Calculated properties

We ran LDA on YScGaN3 (Imm2) (lattice fixed to that of YScInN3) and found that its m_h* (harmonic average over directions) is 0.566 m_0.

We ran MACE-MPA-0 (machine-learned potential) on InSc3O6 (R-3) and found that its stiffness matrix element C44 is 77.30 GPa.

When WFe (Cmmm) (-1.2% isotropic strain within the (001) plane) is calculated with r²SCAN, the total magnetic moment per atom is 0.00 μ_B/atom.

When Li2Ce (Fd-3m) is calculated with SevenNet-l3i5 (machine-learned potential), the lowest ω_opt(Γ) (< 0 if imaginary) is 42.56 1/cm.

When MgZnW2O8 (P2) is calculated with GGA-PBEsol (remark: doubtful: it includes the strain energy of another functional's geometry), the ΔE_f is -2.28 eV atom⁻¹.

We ran GGA-PBEsol on a sheet of CuBr and found that its E_vac − E_VBM is 5.22 eV.

We ran HSE06@PBE on ordered Mg0.5Zn0.5O (R-3m) and found that its theoretical bandgap is 4.75 eV. In the lab, Mg0.5Zn0.5O (alloy, P63mc) shows a band gap of 4.5 eV (film).

When Rb2MgC2O6 (R-3m) is calculated with GGA-PBEsol, the V/N is 13.0 A^3/atom.